DFT results

Crystal & Symmetry & System & experiment & Functional & Remark & Result \\
\hline
SrGa$_2$As$_2$ & P2$_1$/c, monoclinic & -3% (001) biaxial strain & - & PBEsol & - & total energy per atom referenced to zero strain 7.900 meV per atom; avg. in-plane stress (+ = tension) -1.813 GPa \\
RuPt$_2$Ni & P4/mmm, tetragonal & -1.2% [110] uniaxial strain & - & PBEsol & - & density of states N(E) averaged over approximately E$_F$ ± 0.2 eV 1.508 states/eV per atom; total energy per atom referenced to zero strain 2.704 meV per atom; uniaxial stress (+ tensile, − compressive) -5.331 GPa \\
SnSiO4 & Cmmm & +1% biaxial strain in the (001) plane & - & PBEsol & - & maximum distance from Si to its first-shell neighbors 1.863 Å; strain along the (001) plane normal -0.646 % \\
cubic HfO$_2$ & Fm-3m, cubic & - & HfO2 (P21/c): shear modulus = 109.2 GPa (powder, sonic resonance at room temperature); HfO2 (monoclinic, P21/c): Young's modulus = 246 GPa (ceramic, 298 K); HfO2 (phase not stated): Poisson's ratio = 0.25 (bulk value) & PET-OMat-S (machine-learned potential) & - & Voigt–Reuss–Hill shear modulus 116.3 GPa; Hill Young's modulus E$_H$ 301.6 GPa; c$_{11}$ 559.5 GPa; c$_{12}$ 91.24 GPa; c$_{44}$ 69.82 GPa; isotropic Poisson ratio (VRH) 0.297 \\
Sr2GeSi2O8 & P4bm & - & - & PBE & - & volume 14 Å^3/atom \\
BaCd$_2$P$_2$ & P-3m1, trigonal & same cell size and shape as BaCd$_2$As$_2$ & - & PBE & - & average nearest-neighbor distance ⟨d$_{NN}$⟩ 2.889 Å; mean bond length between the P site and its 4 nearest neighbours 2.775 Å \\
GeBiSb$_3$Se$_7$ & P3m1, trigonal & - & - & r²SCAN+rVV10 & - & calculated E$_g$ (direct) 0.319 eV \\
PbHgSSe & R3m & at 3 GPa & - & HSE06@PBE & - & calculated E$_g$ (direct) 1.267 eV \\
VNbCSi & R3m & - & - & LAK & - & density of states N(E) averaged over approximately E$_F$ ± 0.2 eV 0.880 states/eV per atom; mean Fermi velocity ⟨v$_F$⟩ 3.622 10⁵ m/s \\
SnReS$_2$Se$_2$ & P3m1, trigonal & -2% (0001) biaxial strain & - & r²SCAN+D3(BJ) & - & density of states N(E) averaged over approximately E$_F$ ± 0.4 eV 0.442 states/eV per atom; total energy per atom referenced to zero strain 12.14 meV per atom; avg. in-plane stress (+ = tension) -4.597 GPa \\
MgCu$_2$ & I4/mmm, tetragonal & - & - & PW91 & - & density of states N(E) averaged over approximately E$_F$ ± 0.2 eV 0.317 states/eV per atom; mean Fermi velocity ⟨v$_F$⟩ 10.46 10⁵ m/s \\
MgCd2Cu3O6 & P3m1 & - & - & PBE & - & volume 13 Å^3/atom \\
Hf2NS & P4/mmm & - & - & PET-OMAD-S (machine-learned potential) & without LO-TO splitting & highest-frequency Γ mode without LO–TO splitting 442 1/cm \\
ferroelectric NaNO$_2$ & - & shear strain of +3% between the [001] and [100] directions & unstrained NaNO2 (Imm2): optical gap = 3.14 eV (293.15 K, optical absorption edge) & GW (G₀W₀@PBE) & - & calculated E$_g$ (direct) 6.678 eV \\
SiO2 & P6222 & +2% biaxial strain in the (0001) plane & - & PBE+D3(BJ) & - & total energy per atom referenced to zero strain 4.103 meV per atom; avg. in-plane stress (+ = tension) 2.470 GPa \\
HInO$_2$ & Pmn2$_1$, orthorhombic & -3.6% (001) biaxial strain & - & r²SCAN+D4 & - & electron effective mass 0.27 m_e \\
TlI & Cmcm & - & bulk modulus = 17.1 GPa & rev-vdW-DF2 & - & bulk elastic modulus 16 GPa \\
body-centered cubic Ta & - & - & volume = 18.01 Å³/atom (diffraction) & PBE & - & volume 18 Å^3/atom \\
HfPtSi$_2$ & Pmn2$_1$, orthorhombic & - & - & PBEsol & - & calculated density 11.73 g/cm^3; average nearest-neighbor distance ⟨d$_{NN}$⟩ 2.573 Å; a 4.080 Å; b-axis length 5.692 Å; lattice parameter c 5.240 Å; mean bond length between the Hf site and its 10 nearest neighbours 2.845 Å \\
hcp Nb & P63/mmc & - & - & LDA & - & density of states N(E) averaged over approximately E$_F$ ± 0.2 eV 1.413 states/eV per atom; mean Fermi velocity ⟨v$_F$⟩ 4.723 10⁵ m/s \\
MoSSe & P-3m1, trigonal & -4.5% (0001) biaxial strain & - & PBE+D3(BJ) & - & lowest zone-centre optic mode frequency (negative when imaginary) 35.15 1/cm \\
TaTe$_4$ & P4/mcc, tetragonal & - & - & PBE & - & lowest zone-centre optic mode frequency (negative when imaginary) 63.01 1/cm \\
HfZrN$_2$ & Pmmn, orthorhombic & +1% (001) biaxial strain & - & SevenNet-0 (machine-learned potential) & - & volume 12 Å^3/atom \\
tetragonal WO$_3$ & P4/ncc, tetragonal & - & a = 5.288, c = 7.863 Å (diffraction); WO3 (P21/c): density = 7.29 g/cm³ (298 K) & r²SCAN & - & calculated density 7.084 g/cm^3; average nearest-neighbor distance ⟨d$_{NN}$⟩ 1.830 Å; a 5.243 Å; lattice parameter c 7.907 Å; minimum distance from W to any other atom 1.757 Å \\